| Compound | Symmetry | Case | Functional | Remark | Result | lab value |
|---|---|---|---|---|---|---|
| hcp iridium | - | at 5 GPa | DFT (LDA) | doubtful | average Fermi velocity 5.559 10⁵ m/s | - |
| FeB4O7 | Cmcm | - | DFT-r2SCAN | - | maximum local spin moment 3.650 μB | - |
| HfW2Mo3N6 | P-3m1, no. 164 | +0.75% biaxial strain in the (11-20) plane | DFT-PBEsol | - | lattice strain perpendicular to the (11-20) planes -0.540 % | - |
| ordered Sn0.5Ge1.5SiP4 | Pm, no. 6 | - | DFT (LDA) | doubtful: it includes the strain energy of another functional's geometry | E_form 0.2 eV per atom | - |
| LiNbO3 | C2/m | - | DFT (LDA) | - | mh* (harmonic average over directions) 1.619 mₑ | - |
| BaPbNiO3 | Imm2, no. 44 | at 2.5 GPa | RPBE | doubtful | DOS within ~0.2 eV of EF 0.288 states/eV per atom | - |
| Ti5Ga4 | P63/mcm, no. 193 | -1.6% biaxial strain in the (0001) plane | DFT-PBEsol | - | volume per atom 15 Å3/atom | unstrained Ti5Ga4 (P63/mcm): volume = 16.21 Å³/atom (diffraction) |
| cubic perovskite barium titanate | - | +2% biaxial strain in the (001) plane | DFT-PBE | - | volume per atom 13 Å3/atom | unstrained BaTiO3 (Pm-3m): volume = 13.14 Å³/atom (298 K, diffraction) |
| In2NP | P3m1, no. 156 | - | PET-MAD-S 1.6 (machine-learned potential) | - | lowest optical-branch frequency at the BZ center (negative for an imaginary mode) 69.11 cm-1 | - |
| Ti2NCl | P-6m2, no. 187 | - | DFT-PBE | - | volume per atom 12 Å3/atom | - |
| aluminum antimonide | Pa-3, no. 205 | - | AM05 | doubtful: the gap is so narrow that the bands may be crossed or inverted | calculated energy gap 0.0 eV | AlSb (phase not stated): band gap = 1.6 eV (indirect, conduction minimum near X) |
| indium(I) bromide | - | atomically thin sheet | HSE06@PBE | - | calculated smallest direct gap 3.101 eV | - |
| SrPtZn | Ima2, no. 46 | +0.8% biaxial strain in the (001) plane | DFT-PBE | - | volume per atom 23 Å3/atom | - |
| HfZrO4 | P-4m2 | - | DFT-PBE | - | lowest optical-branch frequency at the BZ center (negative for an imaginary mode) 72.75 cm-1 | - |
| NaKCoF4 | I4mm | on the lattice of NaKMnF4 | DFT-PBEsol | - | DOS within ~0.2 eV of EF 0.795 states/eV per atom; spin polarisation near the Fermi level -100 %; maximum local spin moment 2.611 μB | - |
| ScZnInO4 | R3m, no. 160 | -1.6% uniaxial strain along [11-20] | DFT-PBEsol | - | cell length c 26.46 Å; mass density 5.495 g/cm3; average distance from each atom to its closest neighbor 2.021 Å; min. In–1NN distance 2.193 Å; longest center-to-vertex distance in the In coordination polyhedron 2.250 Å; average lateral strain 0.597 % | - |
| As6SSe4Te4 | - | atomically thin sheet | DFT-PBEsol | - | mh* (harmonic average over directions) 0.415 mₑ | - |
| Sc2AlN3 | Immm, no. 71 | - | SCAN | doubtful: it includes the strain energy of another functional's geometry | E_form -1.9 eV per atom | - |
| GeGaSbTe4 | - | atomically thin sheet | WC | - | calculated energy gap 0.0 eV | - |
| tin dioxide | - | atomically thin sheet, -1% uniaxial strain in its plane, at right angles to a shortest lattice vector | DFT-PBE | - | EA 5.7 eV | - |
| Ru4Pt | I4/mmm, no. 139 | - | PET-OMat-S (machine-learned potential) | - | compression modulus 268 GPa | - |
| Bi2TiAlO6 | Amm2, no. 38 | - | DFT-PBEsol | - | DOS within ~0.2 eV of EF 0.359 states/eV per atom; spin polarisation near the Fermi level 38.97 %; maximum local spin moment 0.351 μB | - |
| nickel | - | - | DFT-PBEsol | - | unit-cell edge length a 3.463 Å; mass density 9.388 g/cm3; average distance from each atom to its closest neighbor 2.449 Å | a = 3.52 Å (cubic, 300 K), density = 8.902 g/cm³ (99.95% pure) |
| Co2Ni2GeSi3 | Pm | - | MACE-MPA-0 (machine-learned potential) | without LO-TO splitting | top zone-centre optical mode 374 cm-1 | - |
| cadmium metastannate | R32, no. 155 | - | DFT-PBEsol | doubtful | mh* (harmonic average over directions) 1.691 mₑ | - |
| ordered W0.5Mo0.5SSe | Pm, no. 6 | - | optB88-vdW | - | mh* (harmonic average over directions) 0.773 mₑ | - |
| Ta3Nb3Ge2 | R32 | -0.75% uniaxial strain along [0001] | DFT-PBEsol | - | average lateral strain 0.278 % | - |
| LaCuSTe | P21/c | +0.75% biaxial strain in the (010) plane | PBE+D3 | - | mh* (harmonic average over directions) 0.328 mₑ; strain-induced change in total energy 0.955 meV per atom; avg. in-plane stress (+ = tension) 0.868 GPa | - |
| TiSSe | - | sheet | DFT-PBE | - | DOS within ~0.2 eV of EF 0.251 states/eV per atom | - |
| CsKHCl | P4mm, no. 99 | - | DFT-PBEsol | - | unit-cell edge length a 4.363 Å; cell length c 6.909 Å; mass density 2.632 g/cm3; average distance from each atom to its closest neighbor 2.885 Å; min. H–1NN distance 2.655 Å; longest center-to-vertex distance in the H coordination polyhedron 2.655 Å | - |
| FePI | Pmn21, no. 31 | +2% uniaxial strain along [010] | MACE-MPA-0 (machine-learned potential) | doubtful: it relaxed to a cell whose proportions differ from the given one's by over 8% | strain-induced change in total energy 1.736 meV per atom; uniaxial stress σ (positive in tension) 1.425 GPa | - |
| ZrSiC2 | P3m1, no. 156 | - | DFT-PBE | - | volume per atom 13 Å3/atom | - |